Simulation summary

formula	space group	case	expt.	functional	remark	result
monoclinic Ag2In2GeS6	Cc, no. 9	[010], [001] shear strain component = +1.12%	-	PET-OMat-S (machine-learned potential)	-	energy relative to the unstrained cell 0.181 meV/atom; shear stress 0.206 GPa
CrTaS4	P-6m2	on the lattice of CrTaSe4	-	rev-vdW-DF2	-	net magnetic moment 0.02 μB/atom
monoclinic Ga8As5Sb3	Cm, no. 8	-	-	PET-OMAD-S (machine-learned potential)	without LO-TO splitting	highest zone-center phonon frequency 256 cm-1
trigonal InGa5N6	P3m1, no. 156	+3% biaxial (0001) strain at constant perpendicular cell length	-	HSE06@PBE	-	calculated smallest direct gap 1.762 eV
orthorhombic PbCl2	-	-	-	GLLB-SC	doubtful	mean electron effective mass 0.91 m_e
NbSe2	-	sheet, +1.2% biaxial strain in its plane	-	PBEsol	-	lowest optical phonon at the zone centre (negative if imaginary) 121.2 cm⁻¹
rhombohedral YGa4N5	R-3m, no. 166	lattice parameters set to YSc4N5 values	-	PBEsol	-	calculated band gap 0.00 eV
monoclinic RuCoPd2Si8	P2/m, no. 10	-	-	PET-OMat-S (machine-learned potential)	doubtful: it relaxed to a cell whose proportions differ from the given one's by over 8%	bulk modulus 140 GPa
tetragonal Ni9Pt2Pd	P4/mmm, no. 123	-	-	PBE	-	density 11.66 g/cm³; mean distance to the nearest neighbour 2.579 Å; lattice constant a 3.651 Å; lattice constant c 10.95 Å; mean distance from the Ni site to its 12 nearest neighbours 2.582 Å
monoclinic HfTi2VO8	P2, no. 3	(010) in-plane biaxial strain of +0.8%	-	MACE-MPA-0 (machine-learned potential)	-	energy relative to the unstrained cell 1.473 meV/atom; mean in-plane stress, positive in tension 2.667 GPa
rhombohedral InGaSeTe	R3m, no. 160	-3% biaxial (0001) strain at constant perpendicular cell length	-	SevenNet-0+D3(BJ) (machine-learned potential)	without LO-TO splitting	highest zone-center phonon frequency 259 cm-1
CrGaBr6	-	2D slab	-	HSE06	-	calculated band gap 3.37 eV
tetragonal Cs2YAgCl6	P4/mmm, no. 123	P4/mmm chemical order, 33% hetero-pairs	-	PBEsol	-	density 3.659 g/cm³; mean distance to the nearest neighbour 2.764 Å
orthorhombic InAgO	Cmme, no. 67	external pressure of 9 GPa	-	PBEsol	-	lattice constant b 8.589 Å; lattice constant c 3.154 Å; density 8.367 g/cm³
orthorhombic TiTaAl6	Cmmm, no. 65	-	-	PET-MAD-S 1.6 (machine-learned potential)	-	lowest optical phonon at the zone centre (negative if imaginary) 136.3 cm⁻¹
orthorhombic TaOS	Cmmm, no. 65	-	-	CHGNet 0.3.0 (machine-learned potential)	-	volume 15.4 Å³/atom
vacancy-ordered double perovskite Rb2SeBr6	-	-	-	PBE+D3(BJ)	-	formation energy -1.18 eV/atom
orthorhombic GeS	Cmcm, no. 63	-	GeS (orthorhombic, Pnma): formation enthalpy -69 kJ/mol	rev-vdW-DF2	-	formation energy -0.36 eV/atom
orthorhombic Pb2ZrSnO6	Pmm2, no. 25	+0.75% [100] uniaxial strain	-	r²SCAN	-	energy relative to the unstrained cell 0.452 meV/atom; uniaxial stress, positive in tension 1.583 GPa
LaNi2Ge2	I4/mmm	-	-	PBEsol	-	volume 16.9 Å³/atom
pyrochlore Lu2Ti2O7	Fd-3m, no. 227	-3% biaxial (001) strain at constant perpendicular cell length	-	HSE06	-	calculated band gap 4.00 eV
orthorhombic SnGeSi2O8	Cmmm, no. 65	external pressure of 5 GPa	-	HSE06@PBE	-	calculated smallest direct gap 4.739 eV
trigonal Cd5ZnS5Se	P31m, no. 157	-	-	r²SCAN	-	mean electron effective mass 0.15 m_e
monoclinic W2SeTe3	Pm, no. 6	+1.5% [010] uniaxial strain	-	LDA	-	density of states within about 0.4 eV of the Fermi level 0.272 states/eV per atom
monoclinic Zr2Nb2Si3Ge	Pm, no. 6	-	-	PBE	-	density 6.449 g/cm³; mean distance to the nearest neighbour 2.580 Å; lattice constant a 5.221 Å; lattice constant b 3.788 Å; lattice constant c 6.837 Å; β of the conventional cell 90.06 °
monoclinic Fe3Co3Pd2Ni4	Cm, no. 8	+3.6% [100] uniaxial strain	-	EAM (force field)	-	energy relative to the unstrained cell 6.405 meV/atom; uniaxial stress, positive in tension 4.863 GPa
monoclinic TaNbP2	C2, no. 5	(010) in-plane biaxial strain of -1%	-	AM05	-	calculated band gap 0.00 eV
In2GeSiO7	Cm	-1% biaxial strain in the (001) plane	-	HSE06@PBE	-	calculated band gap 4.20 eV
tetragonal PFeO3	P4mm, no. 99	external pressure of 5 GPa	-	PBEsol	-	volume 10.8 Å³/atom
rhombohedral YSc2GaN4	R-3m, no. 166	R-3m chemical order, 20% hetero-pairs	-	PBE	-	mean electron effective mass 0.34 m_e
vacancy-ordered double perovskite Cs2PtCl6	Fm-3m	+0.75% biaxial strain in the (001) plane	unstrained Cs2PtCl6 (Fm-3m): optical gap 2.16 eV (powder)	HSE06@PBE	-	calculated band gap 3.41 eV
1T-HfSe2	P-3m1	-1% uniaxial strain along [11-20]	unstrained HfSe2 (P-3m1): band gap 1.1 eV	GW (G₀W₀@PBE)	-	calculated band gap 0.83 eV